First-principles data

LaNi<sub>10</sub>Sr (P6/mmm, hexagonal) by r²SCAN -> V/N 14.0 Å3/atom
Cr<sub>2</sub>O<sub>12</sub>Sr<sub>3</sub>W<sub>2</sub> (R3m, rhombohedral) by HSE06 -> calculated energy gap 2.75 eV
F<sub>6</sub>GaY (R-3, rhombohedral) by PBE -> E<sub>f</sub> -3.37 eV per atom
PuSi<sub>2</sub>Te<sub>2</sub>Zr<sub>2</sub> (I4/mmm, tetragonal) by PBE -> maximum local moment m<sub>max</sub> 5.51 μB, spontaneous magnetization 0.47 T, magnitude of the spin polarization at the Fermi level 58 %, ferromagnetic stabilization energy relative to the lowest competing magnetic order 2 meV per magnetic atom
MnFeC (P2/m) by r²SCAN -> maximum local moment m<sub>max</sub> 2.30 μB, spontaneous magnetization 1.77 T, magnitude of the spin polarization at the Fermi level 41 %, ferromagnetic stabilization energy relative to the lowest competing magnetic order 41 meV per magnetic atom
Be<sub>2</sub>CsF<sub>5</sub> (P31m, trigonal) by HSE06 -> E<sub>f</sub> -3.33 eV per atom
NpPt2Ge2 (P21/c) by r²SCAN -> magnetic moment per atom 0.00 μ_B/atom
Pt<sub>3</sub>Rh<sub>2</sub>Si<sub>3</sub>Sr (Cmcm, orthorhombic) by r²SCAN -> density 10.37 g/cm3, cohesive energy 5.72 eV per atom, DOS at E<sub>F</sub> 0.36 per eV per atom
IrNaS<sub>6</sub>Sn<sub>2</sub> (C2/m, monoclinic) by PBE -> V/N 24.9 Å3/atom
Br<sub>4</sub>NaY (P2/m, monoclinic) by PBE -> V/N 47.7 Å3/atom
Ga<sub>3</sub>Ho (R-3m, rhombohedral) by r²SCAN -> V/N 18.7 Å3/atom; vs observed: Ga3Ho (Pm-3m): volume = 18.99 Å³/atom (diffraction)
elpasolite Cs2NaBiF6 (Fm-3m) by HSEsol -> calculated energy gap 6.34 eV
Cr<sub>3</sub>O<sub>5</sub> (C2/c, monoclinic) by r²SCAN -> density 5.00 g/cm3, cohesive energy 5.42 eV per atom, DOS at E<sub>F</sub> 0.167 per eV per atom
FeH<sub>3</sub>O<sub>4</sub>Tl (P1, triclinic) by r2SCAN+U+rVV10 -> calculated E<sub>g</sub>^dir 2.03 eV
BiPd<sub>6</sub>Pm (P4/mmm, tetragonal) by r²SCAN -> V/N 17.5 Å3/atom
rock-salt rubidium iodide by DD-r2SCANH with spin-orbit coupling -> lowest direct band-to-band transition energy minus band gap in DD-r2SCANH 0.00 eV